vdW-DF-cx gives 2H-SnS2 [P-3m1] (+1.8% shear strain between [1-100] and [0001]) a calculated band gap of 0.88 eV. As measured, SnS2 (P-3m1) has a band gap of 2.2 eV (n-type).

PBE+rVV10L predicts that Cl4Cs2KLi [P4mm] has a calculated band gap of 3.77 eV.

HSE06@PBE gives Cs4HfPbCl12 [R-3m] a calculated band gap of 2.87 eV.

PBE0@PBE predicts that Ga6P5As [P3m1] has a calculated band gap of 2.52 eV.

WC gives AuCuNi4Sn2 [Amm2] (+1% uniaxial strain parallel to [100]) a calculated band gap of 0.00 eV.

PBE predicts that Ge3NiPt5Si [Amm2] (applied [010]–[100] shear of +0.75%) has a calculated band gap of 0.00 eV.

r2SCAN gives La2O6ScTi [Pm] (remark: doubtful: the gap is so narrow that the bands may be crossed or inverted) a calculated band gap of 0.07 eV.

r2SCAN predicts that double perovskite AgCl6Rb2Sb (biaxially strained by +1.2% in the (111) plane) has a calculated band gap of 1.55 eV.

HSE06 predicts that SnBiSbS4 [I-4m2] (at 1 GPa) has a calculated band gap of 0.00 eV.

r²SCAN0 gives perovskite rubidium manganese trifluoride (biaxially strained by +2% in the (001) plane) a calculated band gap of 6.68 eV.

PBEsol predicts that Ba2InSe5Y [Cmc21] has a calculated band gap of 1.06 eV. In experiments on it, the band gap is 2.31 eV (powder, diffuse reflectance).

PBEsol predicts that SnGeSi2O8 [Pmmm] (+0.8% uniaxial strain along [010]) has a calculated band gap of 2.25 eV.

optB88-vdW gives C15 V2Zr a calculated band gap of 0.00 eV. In the lab, V2Zr (Fd-3m) shows a band gap of 0 eV (a metal, no gap).

PBEsol predicts that antimony(III) sulfide [Immm] has a calculated band gap of 0.00 eV. In the lab, Sb2S3 (orthorhombic) shows a band gap of 1.7 eV (0 K, approximate).

HSE06 predicts that CdHgTe4Zn2 [Cm] has a calculated band gap of 1.32 eV.

SCAN predicts that Ag3AsO4 [P-43n] (on the lattice of Ag3PO4) has a calculated band gap of 0.00 eV. In experiments on unstrained Ag3AsO4 (P-43n), the band gap is 1.55 eV (powder, diffuse reflectance).